| formula | symmetry | case | theory | remark | cell volume per atom [Å3/atom] | experimental value |
|---|---|---|---|---|---|---|
| InGa$_3$AsBi$_3$ | R3m, #160 | - | r2SCAN+SOC | - | 31.4 | - |
| NdScSi | I4/mmm, #139 | - | r²SCAN | - | 24.7 | - |
| MgScPdIn | F$\bar{4}$3m, #216 | - | OFR2 | - | 18.7 | - |
| ZrZn2Ge | P4/mmm | - | r²SCAN | - | 16.4 | - |
| KAgCdSeS | P$\bar{1}$, #2 | - | PBEsol | - | 26.7 | - |
| HfSiO4 | I41/amd | +2% biaxial strain in the (001) plane | MACE-MPA-0+D3(BJ) (machine-learned potential) | - | 11.2 | unstrained HfSiO4 (I41/amd): volume 10.73 Å³/atom (diffraction) |
| Pd$_6$Au$_2$Mg$_3$Cd | I4mm, #107 | - | r2SCAN+rVV10 | - | 15.9 | - |
| P$_2$Se | P2$_1$/m, #11 | biaxial ε$_∥$ = -0.75%, (001) plane | rVV10 | - | 22.2 | - |
| HfSnGe2O8 | Cmmm | - | PET-OMAD-S (machine-learned potential) | - | 10.9 | - |
| TaPt$_2$ | Cmcm, #63 | - | optB88-vdW | - | 16.4 | volume 15.90 Å³/atom (diffraction) |
| MnIn | P6/mmm, #191 | - | PBEsol | - | 18.9 | - |
| defect chalcopyrite CdIn$_2$Te$_4$ | - | at 2 GPa | vdW-DF3-opt2 | - | 33.1 | CdIn2Te4 (I-4) at ambient pressure: volume 34.10 Å³/atom (diffraction) |
| Mn$_2$Co$_4$In$_5$Ga | I4/mmm, #139 | - | r²SCAN | doubtful | 15.6 | - |
| In$_2$ZnSiTe$_4$ | I$\bar{4}$2m, #121 | - | r²SCAN | - | 30.5 | - |
| FrRb$_2$Ag$_3$Sb$_2$ | R$\bar{3}$m, #166 | - | rev-vdW-DF2 | - | 34.3 | - |
| Pb$_4$SnTe$_5$ | R$\bar{3}$m, #166 | - | GFN1-xTB (tight binding) | - | 29.2 | - |
| SnTe$_3$ | P4/mmm, #123 | - | MS-PBEl | - | 31.7 | - |
| Zr$_2$MnFeRu$_4$ | I4/mmm, #139 | - | r²SCAN | - | 15.3 | - |
| Cs$_2$MgPbS$_4$ | I$\bar{4}$2m, #121 | - | HSE06 | - | 31.1 | - |
| TaNbCr4 | I-4m2 | - | PET-OMat-S (machine-learned potential) | - | 13.9 | - |
| Ir$_2$RhAg | Pmm2, #25 | - | r2SCAN+SOC | - | 14.8 | - |
| AgGa3As2Se2 | P-4m2 | +1.2% biaxial strain in the (110) plane | SCAN | - | 24.0 | - |
| Zr$_6$PdIn | Pm$\bar{3}$, #200 | - | SCAN+rVV10 | - | 21.1 | - |
| GeZr3C3Sn | Amm2 | - | r²SCAN | - | 19.0 | - |